First-principles data

| Formula | Symmetry | System | Theory | Mean atomic volume [Å3/atom] | observed |
|---|---|---|---|---|---|
| tetragonal IrSr2 | I4/mcm | - | PET-OMAD-S (machine-learned potential) | 28.5 | - |
| monoclinic Ag4Mg8Pd2SiSn | C2/m | P = 3 GPa | PET-MAD-S 1.6 (machine-learned potential) | 17.1 | - |
| orthorhombic ClI5Mn2 | Amm2 | - | rev-vdW-DF2 | 32.2 | - |
| Al3GaN3P | P1 | - | DFT (PBEsol) | 12.7 | - |
| monoclinic C10H2I2O2S2 | P2_1/c | P = 6 GPa | rVV10 | 12.9 | C10H2I2O2S2 (P21/c) at ambient pressure: volume 16.37 Å³/atom (93 K, diffraction) |
| tetragonal Mg4RbSb3 | P4/mmm | - | DFT (PBEsol) | 30.4 | - |
| monoclinic MnNiPd6S8 | P2/m | - | r2SCAN meta-GGA | 17.2 | - |
| Ca2LaAg2In7 | R-3m | - | r2SCAN meta-GGA | 25.3 | - |
| triclinic C4I4S3 | P-1 | - | PBEsol+D3(BJ) | 23.2 | - |
| Cs2AuIrCl6 | Fm-3m | - | r2SCAN meta-GGA | 26.5 | - |
| tetragonal Ge2Os2Pu | I4/mmm | - | HSE06 hybrid DFT | 18.1 | - |
| AlHf2NbO8 | I-4m2 | - | DFT (PBEsol) | 12.0 | - |